Computed values

Within PET-OMAD-S (machine-learned potential), HfTi2W3N6 in P3m1 (-2% biaxial strain in the (0001) plane) is found to have a strain energy of 15.35 meV per atom and an average in-plane stress (tensile positive) of -12.82 GPa.

W4S5Se3 in Cm (Cm ordering, 40% unlike pairs) was studied in HSE06@PBE, where its computed direct band gap equals 1.871 eV.

Fe6GaBi in P-6m2 ((0001)-layered antiferromagnetic order) was studied in DFT (PBE) (remark: doubtful: it includes the strain energy of another functional's geometry), where its energy difference E − E(FM start) equals 163.3 meV per Fe atom.

Within DFT (PBE), FeCo3O8 in R-3 is found to have a formation energy per atom of -0.83 eV per atom.

Within r2SCAN+rVV10, Zr3VS8 in P2/m (remark: doubtful: it includes the strain energy of another functional's geometry) is found to have a formation energy per atom of -1.61 eV per atom.

B2 NiTi was studied in EAM (force field) (remark: without LO-TO splitting), where its ω_max(Γ) equals 267 1/cm.

IrSi in P213 was studied in DFT (PBE), where its incompressibility equals 247 GPa.

Within PET-OMat-S (machine-learned potential), SrCuHfO4 in I4mm (pressure: 7.5 GPa) is found to have an average volume per atom of 12.0 A^3/atom.

Within vdW-DF-C09, Sr2RuSnO6 in I4/m (remark: not the ground state) is found to have a DOS near EF (about ±0.2 eV) of 0.454 states/eV per atom, a degree of spin polarisation around EF of -99.00 % and a maximum local spin moment of 1.349 μB.

Li6MgO4 in P63mc was studied in DFT (PBE), where its mh* (harmonic average over directions) equals 1.518 m0.

K2Co2Ta4O13 in C2/m was studied in PBE+U, where its lattice parameter a equals 16.40 Å, its lattice constant b equals 3.894 Å, its cell length c equals 9.559 Å and its cell angle beta (conventional cell) equals 99.60 deg.

Zr3GeO8 in I-42m was studied in DFT (PBEsol), where its formation energy per atom equals -3.08 eV per atom.

Within PET-OMat-S (machine-learned potential), GaAl2N3 in P3m1 (P3m1 ordering, 17% unlike pairs) is found to have a formation energy per atom of -1.14 eV per atom.

Within DFT (PBEsol), molybdenum diarsenide (MoAs2) in C2/m (C2 before optimization) is found to have a crystallographic density Dx of 8.203 g/cc, an average nearest-neighbor distance of 2.535 Å, a lattice parameter a of 9.046 Å, a lattice constant b of 3.279 Å, a cell length c of 7.681 Å and a cell angle beta (conventional cell) of 119.1 deg. In experiments on MoAs2 (C2/m), a = 9.064, b = 3.295, c = 7.715 Å (on the paper's own axes).

YAgTi2O6 in Pmn21 was studied in DFT (PBEsol), where its computed direct band gap equals 1.452 eV.

NaLaS2 in I41/amd (started as I41/amd) was studied in SevenNet-0+D3(BJ) (machine-learned potential), where its average volume per atom equals 24.4 A^3/atom.